Calculated properties

Q: What does PET-MAD-S 1.6 (machine-learned potential) give for a neutral Al vacancy in Ag2GaAlSe4 [I-4] (32-atom cell, from the pure elements)?
A: The formation energy is 4.42 eV.

Q: What does HSE06 hybrid DFT give for SrCaMgAsSb(100) surface [Cmc2₁, No. 36] (slab thickness = 6.7 Å)?
A: The theoretical band gap is 0.71 eV.

Task: estimate the DFT-LDA result for a bismuth substitutional on silicon in Zr₂TaSi₂ [P4/mbm, No. 127] (25% Bi substitution) (remark: doubtful: the average over energy may be far from the value at the Fermi level itself, and can even change the other way).
Answer: density of states within about 0.4 eV of the Fermi level 0.465 states/eV per atom

Q: What does DFT-LDA give for a sulfur substitutional on oxygen (next to 1 P) in Y₂VPO₈ [I-4m2, No. 119] (sublattice concentration 1/24)?
A: The theoretical widest gap near the Fermi level is 2.249 eV and the theoretical gap between filled and empty levels is 2.249 eV.

Task: estimate the DFT (PBEsol) result for a neutral gallium-on-zinc antisite defect in Ca₂ZnGa₆ [C2/m, No. 12] (periodic cell with 36 atoms).
Answer: density of states within about 0.4 eV of the Fermi level 0.337 states/eV per atom

Q: What does DFT (PBEsol) give for Pd4Se [P-421c]?
A: The volume is 15.4 Å³/atom.

Task: estimate the rev-vdW-DF2 result for Rh₅Zn₄Si [P4/mmm, No. 123].
Answer: density of states within about 0.2 eV of the Fermi level 0.423 states/eV per atom

Q: What does MACE-MPA-0 (machine-learned potential) give for NdIrSi₃(100) surface [I4mm, No. 107] (slab thickness = 4.2 Å)?
A: The surface energy is 1.22 J/m2.

Task: estimate the DFT (PBEsol) result for Ta₅Ru [Cmmm, No. 65].
Answer: lowest optical phonon at the zone centre (negative if imaginary) 104.2 cm⁻¹

Task: estimate the HISS result for the (110) surface of Ta5Mo [P4/mmm] (4.6 Å film).
Answer: density of states within about 0.2 eV of the Fermi level 0.986 states/eV per atom

Task: estimate the DFT (PBEsol) result for a silicon substitutional on carbon (next to 3 Ti and 3 V) in Ti₅V₃C₂N₂ [Cm, No. 8] (sublattice concentration 1/4).
Answer: substitution energy 3.07 eV

Q: What does HSE06 hybrid DFT give for WNiSi(001) surface [Pnma, No. 62] (slab thickness = 3.5 Å)?
A: The density of states within about 0.2 eV of the Fermi level is 0.589 states/eV per atom.

Q: What does BEEF-vdW give for CsSnF₂Br(010) surface [Cm, No. 8] (slab thickness = 3.6 Å)?
A: The electron affinity is 2.54 eV.

Q: What does DFT (PBEsol) give for Sr₂Ca₄La(11-20) surface [P3m1, No. 156] (slab thickness = 5.8 Å) (remark: doubtful)?
A: The density of states within about 0.2 eV of the Fermi level is 1.506 states/eV per atom.

Task: estimate the HSE06 hybrid DFT result for the (0001) surface of Pt3Ag2 [R-3m] (11.7 Å film) (remark: doubtful: it includes the strain energy of another functional's geometry).
Answer: surface energy 1.02 J/m2

Q: What does HSE06 hybrid DFT give for a selenium substitutional on nitrogen in calcium magnesium nitride (CaMg₂N₂) [P-3m1, No. 164] (sublattice concentration 1/12)?
A: The theoretical widest gap near the Fermi level is 2.908 eV and the theoretical gap between filled and empty levels is 0.000 eV.
Measurements on undoped CaMg2N2 (trigonal P-3m1) find a band gap of 3.2 eV (powder, 300 K, diffuse reflectance).

Task: estimate the DFT (PBEsol) result for a neutral Ga-on-La antisite in La2Au4Ga3Sb [P-4m2] (30-atom cell, from the pure elements).
Answer: formation energy 3.63 eV

Task: estimate the DFT (PBEsol) result for a silicon substitutional on aluminum in FePdAl₂ [P4/mmm, No. 123] (sublattice concentration 1/16).
Answer: density of states within about 0.4 eV of the Fermi level 0.380 states/eV per atom

Task: estimate the r2SCAN meta-GGA result for an aluminum substitutional on cobalt in LaCo₂ [Fd-3m, No. 227] (sublattice concentration 1/16) (remark: doubtful: it includes the strain energy of another functional's geometry).
Answer: substitution energy -0.63 eV

Task: estimate the DFT (PBEsol) result for a bismuth substitutional on sulfur (site 3 of 4) in RbNbS₃ [Cm, No. 8] (sublattice concentration 1/18).
Answer: lattice constant a 9.673 Å, lattice constant b 14.00 Å, lattice constant c 6.090 Å and change in volume per atom -1.163 %

Task: estimate the r2SCAN meta-GGA result for ordered Mg₀.₅Cd₀.₅O(010) surface [Pmmn, No. 59] (slab thickness = 9.0 Å).
Answer: ionization potential 5.16 eV

Q: What does r2SCAN meta-GGA give for a neutral Al vacancy in MnAu4Al2 [I4/mmm] (28-atom cell, from the pure elements) (remark: doubtful: it includes the strain energy of another functional's geometry)?
A: The formation energy is 1.21 eV.

Q: What does rev-vdW-DF2 give for Hf2Ti2Te3S3Se2 [P1]?
A: The density of states within about 0.4 eV of the Fermi level is 0.343 states/eV per atom and the energy of mixing from HfTiS3Se and HfTiTe3Se in the Cm structure is 8.888 meV/atom.

Q: What does DFT-LDA give for S substituting for B in MoAlB4 [Immm] (1 in 16) (remark: doubtful: it includes the strain energy of another functional's geometry)?
A: The substitution energy is 3.47 eV.

Q: What does HSE03 give for a neutral missing silicon atom (site 3 of 3) in Si₃CGe₂ [Cm, No. 8] (periodic cell with 36 atoms)?
A: The density of states within about 0.4 eV of the Fermi level is 0.144 states/eV per atom.

Task: estimate the r²SCAN+rVV10 result for Ti₂TaFe [P4/mmm, No. 123].
Answer: density of states within about 0.4 eV of the Fermi level 0.766 states/eV per atom

Task: estimate the r²SCAN+SOC result for Au substituting for Ag in Ni4AgIn [F-43m] (1 in 4) (remark: not the ground state; doubtful).
Answer: substitution energy -0.23 eV

Q: What does HSE06 hybrid DFT give for BaAuNiSn₂(100) surface [P4/nmm, No. 129] (slab thickness = 7.0 Å)?
A: The density of states within about 0.2 eV of the Fermi level is 0.447 states/eV per atom.

Q: What does rev-vdW-DF2 give for Ni₂AgAl₃(110) surface [P4/mmm, No. 123] (slab thickness = 10.2 Å)?
A: The theoretical band gap is 0.00 eV.

Q: What does DFT (PBEsol) give for a neutral missing gallium atom (4-fold site) in Ba₂AuGa₃Ge₄ [P-4m2, No. 115] (30-atom cell, μi = μi(pure element)) (remark: doubtful)?
A: The formation energy is 0.30 eV.

Task: estimate the DFT-LDA result for a neutral missing selenium atom (site 1 of 5) in Pb₇SSe₅Te [Cm, No. 8] (42-atom cell, μi = μi(pure element)) (remark: doubtful: it includes the strain energy of another functional's geometry).
Answer: formation energy 2.49 eV

Q: What does HSE12s give for a (100)-oriented surface of strontium zinc tungstate (Sr₂ZnWO₆) [I4/m, No. 87] (slab thickness = 11.1 Å) (remark: doubtful: it includes the strain energy of another functional's geometry)?
A: The surface energy is 1.13 J/m2.